Na2Cu4S3 (C2/m); r2SCAN; volume 16.3 Å³/atom [measured: volume 16.50 Å³/atom (diffraction)]
CrMnF₅ (C2/c, no. 15); r2SCAN+U; volume 12.9 Å³/atom [measured: volume 13.26 Å³/atom (diffraction)]
Co₃O₁₀P₂H (P1, no. 1); r2SCAN+U; volume 10.3 Å³/atom
Be₄Ir₃ (R3̄, no. 148); r2SCAN; volume 10.5 Å³/atom
LiGe2N3 (Cmc21); r2SCAN; volume 11.1 Å³/atom
AlZnCsSe₃ (C222₁, no. 20); r2SCAN; volume 31.0 Å³/atom
Cs2NaCrCl6 (Fm-3m); r2SCAN+U+rVV10; volume 26.6 Å³/atom
HfZr2TaTe2 (P4mm); r2SCAN+rVV10; volume 23.9 Å³/atom
ZnNiMn2F8 (Immm); PBE; volume 12.6 Å³/atom
HgSe (R3̄, no. 148); r2SCAN+rVV10; volume 32.3 Å³/atom [measured: HgSe (F-43m): volume 28.15 Å³/atom (diffraction)]
Sn₂InRbTe₆ (P3̄1m, no. 162); r2SCAN+rVV10; volume 39.9 Å³/atom
NiCO3 (R-3c); r2SCAN; volume 8.9 Å³/atom [measured: volume 9.05 Å³/atom (diffraction)]
Sn₂Mg (Immm, no. 71); PBE; volume 25.6 Å³/atom
InAsO₄ (Cmcm, no. 63); r2SCANh; volume 13.0 Å³/atom
Tl2AgTaTe4 (I-42m); r2SCAN+rVV10; volume 31.6 Å³/atom
AgBrCl (C2/m); r2SCAN+rVV10; volume 24.7 Å³/atom
Ru₂CuLiO₆ (Immm, no. 71); r2SCAN; volume 10.0 Å³/atom
Na2MnIrO6 (C2/m); r2SCAN+U; volume 10.3 Å³/atom
InBr (Pm3̄m, no. 221); r2SCAN+rVV10; volume 30.2 Å³/atom [measured: InBr (Cmcm): volume 32.67 Å³/atom (diffraction)]
Mo₂W₃Se₆Cl₆ (P31m, no. 157); r2SCAN+rVV10; volume 21.6 Å³/atom
zinc-blende ZnSe; r2SCANh; volume 22.7 Å³/atom [measured: volume 22.76 Å³/atom (diffraction)]
PbPdLaLi (F4̄3m, no. 216); PBE; volume 22.1 Å³/atom
RuCsO₃ (P6̄m2, no. 187); r2SCAN+rVV10; volume 17.4 Å³/atom
Sr₂Ba₂As₂Te (R3̄m, no. 166); r2SCAN+rVV10; volume 38.2 Å³/atom
Sr2BiH (P4/mmm); r2SCAN; volume 31.5 Å³/atom
K2SnGeF6 (R3); rev-vdW-DF2; volume 22.3 Å³/atom
Au₂KGeTe₄ (I4̄2m, no. 121); r2SCAN; volume 31.2 Å³/atom
HfHgO₃ (R3̄c, no. 167); r2SCAN; volume 13.0 Å³/atom
Cu₂Sr₁₁S₇ (R3m, no. 160), nonmagnetic calculation; r2SCAN; volume 31.2 Å³/atom
NiYbC₂ (Amm2, no. 38); r2SCAN; volume 11.9 Å³/atom
La2Ru2Br (P-6m2); r2SCAN+rVV10; volume 27.2 Å³/atom
SrFe2O4 (Cc); r2SCAN; volume 14.7 Å³/atom [measured: SrFe2O4 (P21/c): volume 14.32 Å³/atom (diffraction)]